Simulation summary

GGA-PBEsol run on cubic GaLiHf₂ in Fm3̄m, cubic (remark: without LO-TO splitting) finished: maximum zone-center phonon frequency (no LO-TO splitting) = 413 cm^-1
optPBE-vdW run on rhombohedral CuNa₅SbAs in R3m, rhombohedral finished: average volume per atom = 25 A^3/atom
r²SCAN run on tetragonal Ga₂AgLu₃ in P4/mmm, tetragonal (remark: without LO-TO splitting) finished: maximum zone-center phonon frequency (no LO-TO splitting) = 147 cm^-1
r²SCAN run on CaCuO2 in P4/mmm, +1.6% biaxial strain in the (110) plane finished: electron-phonon coupling strength λ = 0.123, electron MFP at 300 K = 28.77 nm
GGA-PBEsol run on tetragonal Co₂CaSi₂ in I4/mmm, tetragonal, +1% uniaxial strain along [110] finished: DOS within ~0.2 eV of E_F = 0.437 states/eV per atom, ΔE vs. the undeformed cell = 1.086 meV per atom, uniaxial stress (tension positive) = 2.364 GPa
r²SCAN+D3(BJ) run on orthorhombic ordered In₀.₅Ga₀.₅As₀.₅Sb₀.₅ in I2₁2₁2₁, orthorhombic (remark: doubtful: the gap is so narrow that the bands may be crossed or inverted) finished: calculated direct gap E_g,dir = 0.027 eV
GGA-PBEsol run on hexagonal Ca₃SeC₃ in P6̄m2, hexagonal finished: Debye temperature from elastic constants = 404.4 K
HSEsol run on hexagonal Ni₅Pt in P6̄m2, hexagonal, +0.75% biaxial strain in the (0001) plane (remark: doubtful) finished: ΔE vs. the undeformed cell = 1.145 meV per atom, mean biaxial stress (tension positive) = 2.655 GPa
DFT-LDA run on Ti2Zn in P-62m, on the lattice of Ti2Al finished: DOS within ~0.2 eV of E_F = 1.515 states/eV per atom
HSE run on La2Pt2Mg in C2/m finished: DOS within ~0.4 eV of E_F = 0.524 states/eV per atom
rigid-ion Morse (force field) run on rhombohedral TiBaO₃, +2.4% biaxial strain in the (0001) plane (remark: doubtful) finished: average volume per atom = 13 A^3/atom; vs experimental value: unstrained TiBaO3 (R3m): volume = 12.83 Å³/atom (diffraction)
TM run on tetragonal TiHfSi in P4/nmm, tetragonal, +2.4% uniaxial strain along [110] finished: DOS within ~0.2 eV of E_F = 0.805 states/eV per atom, ΔE vs. the undeformed cell = 6.656 meV per atom, uniaxial stress (tension positive) = 5.644 GPa
HSE run on monoclinic Au₂CuPt₆La₃ in C2/m, monoclinic finished: DOS within ~0.4 eV of E_F = 0.227 states/eV per atom, mixing enthalpy with respect to P4/mmm LaPt₂Au and P4/mmm LaPt₂Cu = 2.842 meV per atom
r²SCAN run on CaAl2Te4 in I422 finished: length of lattice vector a = 8.185 Å, lattice constant c = 6.703 Å, ρ_calc = 4.470 g cm⁻³, ⟨d_NN⟩ = 2.748 Å
HSE12 run on trigonal HgMn₃Se₂Te₂ in P3m1, trigonal (remark: not the ground state) finished: maximum site-projected spin moment = 4.684 Bohr magnetons
GGA-PBEsol run on Na2PbHgCl6 in R3 finished: wavenumber of the lowest-lying optical phonon at the Brillouin zone centre (negative if imaginary) = 50.25 cm^-1, direction-averaged optical dielectric constant = 3.888, orientationally averaged refractive index in the long-wavelength limit = 1.972, Δn (n_e − n_o) = 0.016
r²SCAN+D3(BJ) run on Nb4Se5STe2 in P1 finished: DOS within ~0.4 eV of E_F = 0.625 states/eV per atom
r²SCAN-L run on orthorhombic MoC in Cmcm, orthorhombic, on the lattice of MoB finished: DOS within ~0.2 eV of E_F = 0.485 states/eV per atom, average electron speed at the Fermi level = 5.201 10⁵ m/s
r²SCAN run on CsCdSb in P63/mmc finished: effective mass of electrons = 0.04 m0
rSCAN run on hexagonal AlPdNb in P6₃/mmc, hexagonal, on the lattice of NbPdGa finished: DOS within ~0.2 eV of E_F = 0.637 states/eV per atom
PBEsol+DMFT run on orthorhombic InSnNi in Imma, orthorhombic finished: highest long-lived on-site d-electron moment in the paramagnetic (PM) phase = 0.048 Bohr magnetons, max. d-shell μ_inst = 0.938 Bohr magnetons, mass enhancement m*/m = 1.147
SevenNet-0+D3(BJ) (machine-learned potential) run on monoclinic Ga₃Al₃InP₄Sb₃ in Cm, monoclinic, +3% biaxial strain in the (001) plane (remark: without LO-TO splitting) finished: maximum zone-center phonon frequency (no LO-TO splitting) = 403 cm^-1
PET-OMAD-S (machine-learned potential) run on orthorhombic ordered WSi₀.₇₅Ge₁.₂₅ in Imm2, orthorhombic, at 10 GPa finished: wavenumber of the lowest-lying optical phonon at the Brillouin zone centre (negative if imaginary) = 144.5 cm^-1
HSE06+D3 run on cubic SiF₄ in I4̄3m, cubic, at 4 GPa finished: wavenumber of the lowest-lying optical phonon at the Brillouin zone centre (negative if imaginary) = 179.6 cm^-1
rev-vdW-DF2 run on rhombohedral PSeBr in R3m, rhombohedral finished: bulk modulus B_0 = 31 GPa
HSE12s run on wurtzite CdO in P6₃mc, hexagonal finished: calculated VBM–CBM gap = 1.4 eV; vs experimental value: CdO (Fm-3m): optical gap = 2.1 eV (mostly optical values, may exceed electronic gap)
optB88-vdW run on monoclinic HgLiI₃ in C2/m, monoclinic finished: heat of formation = -1.1 eV atom⁻¹
r²SCAN run on alpha-quartz SiO₂ in P3₂21, trigonal finished: C44 = 59.43 GPa, longitudinal sound speed in the polycrystalline material = 6.087 km s⁻¹, transverse elastic wave velocity in the polycrystal = 4.109 km s⁻¹, Debye temperature from elastic constants = 572.9 K; vs experimental value: C44 = 57.9 GPa (quartz, single crystal, 293 K), longitudinal speed of sound = 5970 m/s (quartz, mean over crystal orientations), transverse speed of sound = 4.09 km/s (295 K, Voigt-Reuss-Hill average of measured elastic constants), Debye temperature = 570 K (quartz, 298 K, from elastic constants, from room-temperature elastic constants)
r²SCAN run on cubic Cu₄NbIn in F4̄3m, cubic finished: ρ_calc = 9.086 g cm⁻³, ⟨d_NN⟩ = 2.598 Å, length of lattice vector a = 6.963 Å, average of the 16 shortest interatomic distances from the In site = 2.920 Å
r²SCAN run on tetragonal ordered ZnS₀.₄Se₀.₂Te₀.₄ in I4̄m2, tetragonal finished: length of lattice vector a = 4.075 Å, lattice constant c = 28.41 Å, ρ_calc = 5.105 g cm⁻³, ⟨d_NN⟩ = 2.458 Å
r²SCAN run on NaBrF2 in P63/mmc, -1.5% uniaxial strain along [0001] finished: average volume per atom = 18 A^3/atom
MACE-MPA-0 (machine-learned potential) run on rhombohedral AlIn₃Sc₃N₇ in R3m, rhombohedral finished: heat of formation = -0.8 eV atom⁻¹